Calculated properties

| formula | symmetry | case | observed | functional | remark | result |
|---|---|---|---|---|---|---|
| MgSbS | Pmn21 | - | - | HSE06 | - | N(E) within ~0.2 eV of EF 0.218 states/eV per atom |
| Cu2Al3 | #164 | - | - | r²SCAN | - | N(E) within ~0.2 eV of EF 0.214 states/eV per atom |
| ilmenite-type LiNbO3 | R-3 | +3% shear strain between [1-100] and [11-20] | - | r²SCAN | - | E_strained − E_unstrained 1.799 meV/atom; tangential stress 1.719 GPa |
| Ca2ZnGa | #225 | - | - | PBEsol+D3 | - | V/N 23 A^3/atom |
| Sr6Te5Se | #12 | - | - | PBEsol | doubtful | electron effective mass 0.34 mₑ |
| Mg3BeAs2O | #123 | - | - | WC | - | N(E) within ~0.2 eV of EF 0.095 states/eV per atom |
| antiperovskite Mg3NAs | #221 | 5 GPa | - | r²SCAN | - | V/N 14 A^3/atom |
| WAl3 | #221 | fixed TiAl3 cell | - | HISS+SOC | without LO-TO splitting | highest phonon wavenumber at q = 0 (without LO–TO splitting) 342 cm^-1 |
| BeAl2Te3Se | #1 | - | - | r²SCAN | doubtful | hole eff. mass (directional harmonic avg.) 0.539 mₑ |
| Cd2ZnO3 | #9 | 2.5 GPa | - | r²SCAN | - | lowest zone-center optical phonon frequency (negative if imaginary) 45.68 cm^-1 |
| Ba2RuInO6 | #225 | (111) biaxial strain, ε∥ = +1.5%, ε⊥ = 0 | - | r²SCAN | not the ground state | maximum local spin moment 1.776 μ_B; E_strained − E_unstrained 6.862 meV/atom; mean biaxial stress (tension positive) 5.103 GPa |
| InBN2 | P-4m2 | at 3 GPa | - | PBEsol | - | V/N 10 A^3/atom |
| Fe2AlGe | #123 | - | - | PET-OMat-S (machine-learned potential) | - | Voigt–Reuss–Hill shear modulus 91.17 GPa; polycrystalline Young's modulus (Hill) 233.2 GPa; C11 307.0 GPa; C12 98.81 GPa; C13 124.0 GPa; C33 274.1 GPa |
| BiTe3 | #123 | - | - | PBEsol | - | calculated VBM–CBM gap 0.0 eV |
| C15 NbCr2 | - | uniaxial strain ε = -0.8% along [001] | unstrained NbCr2 (Fd-3m): volume = 14.13 Å³/atom (diffraction) | r²SCAN | - | V/N 14 A^3/atom |
| gallium monoxide | #139 | - | - | PBEsol+D3 | - | ΔEf -1.6 eV/atom |
| shirokshinite (KNaMg2Si4O10F2) | - | uniaxial strain ε = -3% along [100] | - | r²SCAN | - | unit-cell edge length a 5.133 Å; unit-cell parameter b 9.175 Å; c lattice constant 10.24 Å; density 2.943 g/cm^3; mean nearest-neighbor separation 1.784 Å; distance from silicon to the closest atom in its first coordination shell 1.584 Å |
| BaAu2Te2 | #139 | - | - | PET-OMat-S+D3(BJ) (machine-learned potential) | - | V/N 28 A^3/atom |
| Sc5Cr | #65 | - | - | AM05 | not the ground state | N(E) within ~0.2 eV of EF 1.580 states/eV per atom; spin polarization ratio near the Fermi energy -13.81 %; maximum local spin moment 3.132 μ_B |
| CZTS | #82 | uniaxial strain ε = -3% along [001] | - | PBEsol | - | E_strained − E_unstrained 2.815 meV/atom; uniaxial normal stress (compression negative) -1.501 GPa |
| B2AsN | #115 | +0.5% (001) biaxial strain | - | PBEsol | - | V/N 10 A^3/atom |
| Rb2TlI3 | Immm | -0.75% biaxial strain in the (001) plane | - | PBEsol | - | lowest zone-center optical phonon frequency (negative if imaginary) 25.89 cm^-1 |
| Pd3Ni3CuAu2In3 | #2 | - | - | LDA | doubtful: it includes the strain energy of another functional's geometry | ΔEf -0.2 eV/atom |
| V5RuSi2 | P-4m2 | - | - | PET-OMAD-S (machine-learned potential) | - | ΔEf -0.6 eV/atom |
| gallium oxide | #148 | fixed Al2O3 cell | unstrained Ga2O3 (phase not stated): band gap = 4.6 eV (probably optical gap) | r²SCAN | - | calculated VBM–CBM gap 4.8 eV |
| MgP2 | #33 | - | - | r²SCAN | - | low-frequency dielectric constant 8 |
| CN | Pnnm | +0.5% uniaxial strain along [010] | - | r²SCAN | - | V/N 6 A^3/atom |
| BaHOI | #186 | 1.5 GPa | - | LMBJ | - | calculated direct gap Eg,dir 5.443 eV |
| CoAl | P6/mmm | - | - | HSE06 | - | N(E) within ~0.2 eV of EF 0.275 states/eV per atom; spin polarization ratio near the Fermi energy -27.19 %; maximum local spin moment 1.799 μ_B |
| MgLaYAl | F-43m | - | - | r²SCAN-L | - | N(E) within ~0.2 eV of EF 0.634 states/eV per atom; mean Fermi speed 3.011 10⁵ m/s |
| VAg3Au | #63 | - | - | r²SCAN | not the ground state; doubtful | Ag–neighbour distance averaged over the 12 closest atoms 2.866 Å |
| L12 TaCo3 | Pm-3m | - | - | vdW-DF3-opt1 | - | lowest zone-center optical phonon frequency (negative if imaginary) 171.3 cm^-1 |